Calculated properties

formula, system, experiment, method, computed minimum direct band gap [eV]
chalcopyrite InLiSe2, "(110) surface, 4.2 Å thin film", "bulk InLiSe2 (Pna21): band gap = 2.8 eV (295 K, optical absorption)", revTPSS, 2.711